Simulation summary

## In2GaAlO6 (space group R3), -1.6% biaxial strain in the (0001) plane
PBE0@PBE results
calculated band gap: 4.30 eV

## BaPbTi₂O₆ (space group Pmm2)
DFT-HSE06 results
calculated band gap: 3.28 eV

## GeS₂ (space group I4̄2d), uniaxial [110] strain of +3%
DFT (LDA) results
calculated band gap: 2.41 eV
observed: unstrained GeS2 (phase not stated): band gap = 3.4 eV

## LiH (space group Fm-3m), -3% biaxial strain in the (111) plane
HSE06@PBE results
calculated band gap: 3.93 eV

## YAlO3 (space group R-3c)
GW (G₀W₀@PBE) results
calculated band gap: 7.15 eV

## Be7HgSe6Te2 (space group Amm2)
DFT-PBEsol results
calculated band gap: 1.79 eV

## NiRhCo₂ (space group P3m1), in the RuRhCo₂ lattice
revTPSS results
calculated band gap: 0.00 eV

## tetragonal CsPb₂Cl₅ (space group I4/mcm)
DFT-PBEsol results
calculated band gap: 3.69 eV
observed: optical gap = 4.46 eV (powder, diffuse reflectance onset)

## HfTiSnSiO8 (space group I-4m2), at 4 GPa
DFT-PBEsol results
calculated band gap: 2.77 eV

## In₄Ga₂P₅As (space group Pm), biaxially strained by -2% in the (100) plane
HSE06@PBE results
calculated band gap: 1.04 eV

## Sr6CN2S (space group P4/mmm)
DFT-PBE results
remark: doubtful: so small a gap may close between the k-points
calculated band gap: 0.02 eV

## Sn₂Ge₃Si₃ (space group Cm), uniaxially strained by +1% along [100], zero transverse strain
vdW-DF2 results
calculated band gap: 0.00 eV

## InAs, uniaxial [111] strain of -0.75%
AM05 results
calculated band gap: 0.00 eV
observed: unstrained InAs (zinc blende, F-43m): band gap = 0.42 eV

## tetragonal PbTiO₃ (space group P4mm)
SCAN results
calculated band gap: 2.11 eV

## BaSrGa₄Te₈ (space group C2), uniaxially strained by +1.5% along [001], zero transverse strain
HSE06@PBE results
calculated band gap: 0.76 eV

## AlNi (space group R3̄m)
MS2 results
calculated band gap: 0.00 eV
observed: AlNi (CsCl structure, Pm-3m): band gap = 0 eV (metallic, no gap)